Task: estimate the r2SCAN+rVV10 result for ZrSi3C2Ge2 (R3m).
Answer: density of states within about 0.2 eV of the Fermi energy 0.343 states/eV per atom

Task: estimate the PBE result for Sn2Ge2SSe3 (Pm).
Answer: me* 0.30 m_0

Q: What does PBEsol give for hexagonal close-packed zirconium (+1% uniaxial strain along [11-20])?
A: The volume is 23 A^3/atom.
When unstrained Zr (P63/mmc) is measured, the volume is 23.28 Å³/atom (diffraction).

Q: What does WC give for AuZn3 (P-6m2)?
A: The single-crystal elastic constant C33 is 228.5 GPa, the single-crystal elastic constant C44 is 52.69 GPa, the polycrystalline Poisson's ratio ν (Hill average) is 0.340, the polycrystalline longitudinal sound velocity is 4.091 km/s, the S-wave velocity of the polycrystalline material is 2.013 km/s and the Debye temperature from elastic constants is 274.2 K.

Task: estimate the LAK result for GdCo5 (P6/mmm) (-4.5% uniaxial strain along [0001], other dimensions held).
Answer: density of states within about 0.2 eV of the Fermi energy 1.137 states/eV per atom, spin polarization P close to the Fermi level -71.13 % and max. atomic spin moment ms 6.518 μ_B

Task: estimate the PBE result for Ti2FeRh5B2 (P4/mbm).
Answer: a 9.056 Å and c 3.101 Å
As measured, it has a = 9.083, c = 3.013 Å (298 K).

Task: estimate the PBEsol result for α-thallium (+0.5% biaxial strain in the (0001) plane).
Answer: density of states within about 0.2 eV of the Fermi energy 0.414 states/eV per atom, avg. Fermi velocity vF 11.42 10⁵ m/s, strain energy per atom 0.238 meV/atom and average in-plane normal stress (+ tensile, − compressive) 0.296 GPa

Q: What does HSE06 give for W2Mo2S3Se5 (P3m1)?
A: The theoretical Eg is 0.9 eV.

Task: estimate the PBEsol result for In3GaP4 (Pmm2) (+3% biaxial strain in the (001) plane).
Answer: direction-averaged hole mass mh (harmonic mean) 0.113 m_0, strain energy per atom 12.26 meV/atom and average in-plane normal stress (+ tensile, − compressive) 2.677 GPa

Task: estimate the GFN1-xTB (tight binding) result for HfCSi4N8 (Pm).
Answer: direction-averaged hole mass mh (harmonic mean) 2.220 m_0

Q: What does PBEsol give for In3AlO6 (R3) (+1.6% biaxial strain in the (0001) plane)?
A: The (0001) out-of-plane strain is -1.440 %.

Q: What does PBEsol give for C14 ScRu2 (+1.5% biaxial strain in the (10-10) plane)?
A: The density of states within about 0.4 eV of the Fermi energy is 1.008 states/eV per atom, the strain energy per atom is 4.832 meV/atom and the average in-plane normal stress (+ tensile, − compressive) is 3.504 GPa.